Simulation summary

DFT (r2SCAN) gives LiTi₆N₈ (#225) a bulk modulus of 272 GPa.

DFT (r2SCAN) gives aluminum trichloride (AlCl₃) (#70) a bulk modulus of 27 GPa.

DFT-PBEsol predicts that Cu₂Ta₄O₁₁ (#15) has a bulk modulus of 198 GPa.

r2SCAN+rVV10 gives pyrite-type magnesium ditelluride a bulk modulus of 44 GPa.

DFT (r2SCAN) gives CsKPdC₂ (#12) a bulk modulus of 33 GPa.

DFT (r2SCAN) predicts that Zr₃WC₄ (#166) has a bulk modulus of 266 GPa.

In the lab, Y2Ti2O7 (Fd-3m) shows a bulk modulus of 204 GPa (high-pressure X-ray diffraction). DFT (r2SCAN) gives yttrium dititanate (Y₂Ti₂O₇) (#2) a bulk modulus of 167 GPa.

DFT (r2SCAN) predicts that Nb₆CdSi (#210) has a bulk modulus of 164 GPa.

DFT (r2SCAN) predicts that PbGa2Al3TaO11 (P63mc) has a bulk modulus of 170 GPa.

DFT (r2SCAN) gives TiTc2Te (Fm-3m) a bulk modulus of 221 GPa.

DFT (r2SCAN) gives CaPtO₂ (#12) a bulk modulus of 132 GPa.

DFT (r2SCAN) predicts that ZnGa₂P₂S (#36) has a bulk modulus of 81 GPa.

r2SCAN+rVV10 gives Rb₂LiYCl₆ (#225) a bulk modulus of 27 GPa.

As measured, ScAlO3 (Pnma) has a bulk modulus of 218 GPa (isothermal equation of state from diffraction to 5.2 GPa). DFT (r2SCAN) gives scandium orthoaluminate perovskite a bulk modulus of 228 GPa.

DFT (r2SCAN) predicts that Hf₂Ni₂GaSb (#122) has a bulk modulus of 143 GPa.

DFT (r2SCAN) predicts that KBaNb₂O₅F (#123) has a bulk modulus of 155 GPa.

r2SCAN+rVV10 predicts that SrSe₃ (#81) has a bulk modulus of 39 GPa.

DFT (r2SCAN) predicts that Ta2ZnAl5 (P4/mmm) has a bulk modulus of 143 GPa.

r2SCAN+rVV10 gives Hg₃TeSe₂ (#9) a bulk modulus of 49 GPa.

DFT (r2SCAN) predicts that AuScTe (P4/nmm) has a bulk modulus of 81 GPa.

r2SCAN+rVV10 gives Hf₂OS₃ (#11) a bulk modulus of 64 GPa.

DFT (r2SCAN) predicts that dysprosium indate (DyInO₃) (#148) has a bulk modulus of 163 GPa.

r2SCAN+U gives HfV₃O₈ (#29) a bulk modulus of 199 GPa.

DFT-PBEsol predicts that Sc₂V₁₁Ni₃ (#123) has a bulk modulus of 174 GPa.

DFT (r2SCAN) predicts that Mg₂AlTi₉N₁₂ (#164) has a bulk modulus of 275 GPa.

DFT (r2SCAN) gives Ti3C2Cl2 (R-3m) a bulk modulus of 58 GPa.

DFT (r2SCAN) predicts that BaOsIrB₂ (#66) has a bulk modulus of 102 GPa.

r2SCAN+rVV10 predicts that Cd₂Se₃S (#7) has a bulk modulus of 63 GPa.

DFT (r2SCAN) gives Mo3O4 (P63/m) a bulk modulus of 163 GPa.

r2SCAN+rVV10 predicts that TeSe₂ (#166) has a bulk modulus of 30 GPa.

r2SCAN+U predicts that CaV4O9 (P4/n) has a bulk modulus of 65 GPa.

DFT (r2SCAN) predicts that RbBaYSe₃ (#12) has a bulk modulus of 39 GPa.